DFT results

## MoWS4 in P-6m2
GFN1-xTB (tight binding) results
remark: doubtful: it relaxed to a cell whose proportions differ from the given one's by over 8%
atomic volume: 17.3 Å3/atom

## Al3NPAs in P3m1, no. 156
DFT (PBEsol) results
C44: 38.13 GPa
Poisson's ratio from the Hill-averaged bulk and shear moduli: 0.318
hardness (Vickers, empirical estimate): 5.890 GPa
longitudinal wave speed c_L in a polycrystal: 6.784 km/s
transverse sound velocity v_t of the polycrystalline aggregate: 3.508 km/s
Debye temperature from elastic wave velocities: 450.0 K

## HfTi2N3 in P-3m1, no. 164, -0.5% uniaxial strain along [0001]
DFT (PBEsol) results
atomic volume: 10.0 Å3/atom

## carbon in Fd-3m, no. 227, -3% uniaxial strain along [001], other dimensions held
DFT (PBE) results
avg. NN distance r_NN: 1.531 angstrom
shortest bond length from C to its first coordination sphere: 1.531 angstrom
distance from carbon to the furthest atom in its first coordination sphere: 1.531 angstrom

## NbWV2O8 in P2/m, no. 10, -1% uniaxial strain along [100]
DFT (PBE) results
atomic volume: 11.0 Å3/atom

## Sr2ZrTiO6 in Fm-3m, no. 225
DFT (PBEsol) results
unit-cell parameter a: 8.016 angstrom
theoretical density: 5.292 g/cm³
avg. NN distance r_NN: 2.135 angstrom

## boron thiophosphate in I222, no. 23, +3.6% biaxial strain in the (001) plane
HSE06@PBE results
computed lowest direct band-gap energy E_dir: 3.251 eV
measured: unstrained BPS4 (alloy, Ibam): band gap 3.3 eV (UV-vis-NIR spectroscopy)

## GaBAs2 in R3m, no. 160
HSEsol results
computed lowest direct band-gap energy E_dir: 1.058 eV

## SnSi3CGe3 in Cm, no. 8
DFT-LDA results
remark: doubtful: it includes the strain energy of another functional's geometry
ΔE_f: 0.29 eV per atom

## theta-alumina, +2% biaxial strain in the (001) plane
DFT (PBEsol) results
remark: without LO-TO splitting
highest-frequency Γ mode without LO–TO splitting: 810 cm^-1
measured: unstrained Al2O3 (corundum, R-3c): highest zone-centre phonon 751 cm⁻¹ (ceramic, Raman backscattering)

## ordered PbSn0.5Ge0.5 in P-4m2, no. 115
r2SCAN meta-GGA results
atomic volume: 35.2 Å3/atom

## TaWMoP3 in P-6m2, no. 187, P-6m2 order with 0% unlike pairs
DFT (PBEsol) results
DOS near E_F (about ±0.4 eV): 0.374 states/eV per atom
relative energy E_rel (reference: P3m1 ordering): -10.12 meV per atom

## BaHfIr6Si4 in P6/mmm
r2SCAN meta-GGA results
remark: doubtful
DOS near E_F (about ±0.4 eV): 0.320 states/eV per atom

## TiGe in F-43m, no. 216, on the lattice of PbGe
DFT (PBE) results
avg. NN distance r_NN: 2.784 angstrom
average Ti-site bond length (4 nearest neighbors): 2.784 angstrom

## cubic Laves phase lanthanum dialuminide in Fd-3m, no. 227
r2SCAN meta-GGA results
DOS near E_F (about ±0.2 eV): 0.571 states/eV per atom

## Ba2TaTiO6 in P4/mmm, no. 123
optB88-vdW results
atomic volume: 13.5 Å3/atom

## ordered Hf0.5Zr0.5 in R-3m, no. 166
PET-OMat-S (machine-learned potential) results
Debye temperature from elastic wave velocities: 218.6 K

## bcc Sn in Im-3m
PBE+D2 results
remark: doubtful
relative total energy (Pm-3m phase taken as zero): -65.06 meV per atom

## Ru2Co2NiSi10 in R3m, no. 160, -1.5% uniaxial strain along [0001]
DFT (PBE) results
DOS near E_F (about ±0.4 eV): 0.360 states/eV per atom
E(ε) − E(0): 2.363 meV per atom
uniaxial stress (+ tensile, − compressive): -3.484 GPa

## CuPAsI in Pmm2
DFT (PBEsol) results
remark: without LO-TO splitting
highest-frequency Γ mode without LO–TO splitting: 300 cm^-1

## Ta2Nb3C2N3 in Amm2, no. 38
DFT (PBE) results
DOS near E_F (about ±0.2 eV): 0.501 states/eV per atom

## Sr5SnO6, 2D slab
DFT (PBE) results
computed lowest direct band-gap energy E_dir: 1.083 eV

## FeCo6Pt in P4/mmm, no. 123
DFT (PBEsol) results
unit-cell parameter a: 3.561 angstrom
unit-cell parameter c: 7.109 angstrom
theoretical density: 11.13 g/cm³
avg. NN distance r_NN: 2.486 angstrom
shortest bond length from Pt to its first coordination sphere: 2.518 angstrom
distance from platinum to the furthest atom in its first coordination sphere: 2.557 angstrom

## TaW3S4Se4 in P3m1, no. 156, -1% uniaxial strain along [1-100]
r2SCAN meta-GGA results
DOS near E_F (about ±0.4 eV): 0.186 states/eV per atom

## BaPt5 in P6/mmm, no. 191
DFT (PBEsol) results
atomic volume: 19.0 Å3/atom

## cesium hexafluorotitanate in P-3m1, no. 164
LDA+U results
computed bandgap energy: 5.29 eV

## In4Ga4SSe7 in P3m1
DFT-LDA results
computed bandgap energy: 0.37 eV

## CrMnAs2 in Pmc2_1, no. 26
DFT (PBEsol) results
theoretical density: 7.722 g/cm³
avg. NN distance r_NN: 2.357 angstrom
unit-cell parameter a: 3.252 angstrom
b-axis length: 6.085 angstrom
unit-cell parameter c: 5.580 angstrom
average Mn-site bond length (6 nearest neighbors): 2.439 angstrom

## Al4PAs2Sb in P3m1, no. 156
r2SCAN meta-GGA results
Hill-averaged shear modulus G_H: 40.99 GPa
modulus of elasticity (Hill average): 103.4 GPa
C11: 131.4 GPa
C12: 48.12 GPa
C13: 33.65 GPa

## AlIn2GaO6 in R3, no. 146
MACE-MPA-0 (machine-learned potential) results
bulk modulus B_0: 168 GPa

## Sc2V2GeSi in P4mm, no. 99, -1% uniaxial strain along [100]
DFT (PBE) results
unit-cell parameter c: 7.200 angstrom
theoretical density: 4.780 g/cm³
avg. NN distance r_NN: 2.631 angstrom
shortest bond length from Ge to its first coordination sphere: 2.611 angstrom
distance from germanium to the furthest atom in its first coordination sphere: 2.914 angstrom
average transverse strain: 0.514 %

## LiF2H in R-3m, no. 166
revTPSS results
computed lowest direct band-gap energy E_dir: 8.723 eV